Calculated properties

Q: What does PBE give for a (100)-oriented surface of Pt₂Si in I4/mmm, No. 139 (film thickness 4.0 Å)?
A: The calculated E_g is 0.0 eV.

Q: What does PBE give for a neutral O interstitial in ZrTaC2 in P4/mmm (under -1.6% of biaxial strain in the (001) plane, 32-atom cell, from the pure elements)?
A: The formation enthalpy is 1.9 eV.

Q: What does revPBE+D3(BJ) give for a two-dimensional (2D) nanosheet of alpha-MgCl₂ in R-3m, No. 166 (layer count 4)?
A: The VBM depth below vacuum is 8.0 eV.

Q: What does PBEsol give for a (100) thin film of Ag₃Sn (around 7 angstroms thick, outermost silver swapped out for copper)?
A: The work function φ is 4.5 eV.

Task: estimate the PBE result for LiAg₂ in P-3m1, No. 164.
Answer: density of electronic states g(E) within roughly 0.4 eV on either side of the Fermi level 0.278 states/eV per atom

Task: estimate the PBE+D3(BJ) result for a two-dimensional (2D) nanosheet of α-SnO in P4/nmm, No. 129 (layer count 2).
Answer: cleavage energy E_cl 0.6 J m⁻²

Task: estimate the PBE+D3(BJ) result for a sheet of YInCl2 in R3m (3 layers).
Answer: density of electronic states g(E) within roughly 0.2 eV on either side of the Fermi level 1.009 states/eV per atom

When the (001) surface of NaBr (Fm-3m) is measured, the surface energy is 0.178 J/m² ((001) face, extrapolated to 0 K, cleavage or contact angle).
Task: estimate the PBEsol result for a (001)-oriented surface of rock-salt NaBr (film thickness 11.8 Å).
Answer: specific surface energy 0.1 J m⁻²

Q: What does PBE+D3(BJ) give for a neutral Mn-on-Te antisite in MnBi2Se2Te2 in R-3m (28-atom cell)?
A: The average outward breathing displacement of the defect's nearest neighbours is -0.354 Å and the maximum displacement of a host atom from its unrelaxed position is 0.358 Å.

When SnSe (orthorhombic (GeS-type, Pnma)) is measured, the electron affinity is 4.03 eV ((100) face, photoemission plus optical absorption).
Q: What does HSE06 give for a (001)-oriented surface of rock-salt SnSe (film thickness 14.9 Å)?
A: The conduction band minimum below the vacuum level is 3.8 eV.

Q: What does PBE give for B20 CrSi?
A: The density of electronic states g(E) within roughly 0.2 eV on either side of the Fermi level is 1.028 states/eV per atom, the spin polarisation of the electronic states near the Fermi level is 9.88 % and the largest on-site spin moment is 0.423 Bohr magnetons.

Q: What does LDA give for a (100)-oriented surface of GaAl₂NAs₂ in Imm2, No. 44 (film thickness 7.6 Å)?
A: The conduction band minimum below the vacuum level is 4.0 eV.